Calculated properties

formula & symmetry & system & functional & remark & result & lab value \\
\hline
In4PAsSb2 & R3m & - & DFT-LDA & - & formation enthalpy -0.12 eV atom⁻¹ & - \\
alpha-ZnP2 & P43212 & - & DFT (PBEsol) & - & ε_s 11.1 & ZnP2 (P21/c): static permittivity = 9.3 (along c) \\
Ca₄Au & #221 & - & DFT (PBEsol) & - & DOS within ~0.2 eV of E_F 1.033 states/eV per atom & - \\
ordered Hf₁.₅Zr₀.₅Rh & #99 & - & DFT (r2SCAN) & - & V/N 18.8 Å^3/atom & - \\
TaNi₅ & #189 & with the lattice vectors of VNi₅ & DFT (PBEsol) & - & lowest optical phonon frequency at Γ (imaginary shown as negative) 158.1 cm⁻¹ & - \\
Mn₃Ge & #194 & - & SevenNet-0 (machine-learned potential) & - & formation enthalpy -0.08 eV atom⁻¹ & - \\
ErOF & P4/nmm & - & DFT (PBEsol) & - & V/N 11.3 Å^3/atom & - \\
ZrIn₂Al & #139 & - & hybrid DFT (HSE06) & - & C13 43.40 GPa; C33 171.9 GPa; C44 69.40 GPa; Poisson's ratio ν_H in the Hill approximation 0.209; speed of sound (longitudinal, polycrystalline) 5.105 km/s; isotropic aggregate V_S 3.095 km/s & - \\
CsLiS & P-6m2 & - & RPA@r2SCAN & - & formation enthalpy -1.41 eV atom⁻¹ & - \\
MgPd5 & Cmmm & -1.2% biaxial strain in the (001) plane & EAM (force field) & without LO-TO splitting & highest optical phonon frequency at Γ 346 cm⁻¹ & - \\
MoNi₂ & #63 & - & MACE-MPA-0 (machine-learned potential) & - & lowest optical phonon frequency at Γ (imaginary shown as negative) 99.61 cm⁻¹ & - \\
Ti₂RuZn & #123 & uniaxial strain ε = -2% along [001] & DFT (r2SCAN) & - & average Poisson strain 0.621 % & - \\
SrNiSeO₆ & #149 & - & HISS+SOC & - & calculated minimum direct band gap 4.079 eV; VRH shear modulus G 69.26 GPa; isotropic Young's modulus in the Voigt–Reuss–Hill (VRH) scheme 177.3 GPa; C11 300.4 GPa; C12 111.3 GPa; C13 67.18 GPa & - \\
PdPt₂Sb₂ & #166 & - & optB86b-vdW & - & DOS within ~0.2 eV of E_F 0.372 states/eV per atom & - \\
PtAlF₆ & #12 & - & vdW-DF-cx & - & DOS within ~0.2 eV of E_F 0.679 states/eV per atom & - \\
Li2PtSn & F-43m & - & PET-MAD-S 1.6 (machine-learned potential) & - & V/N 15.6 Å^3/atom & - \\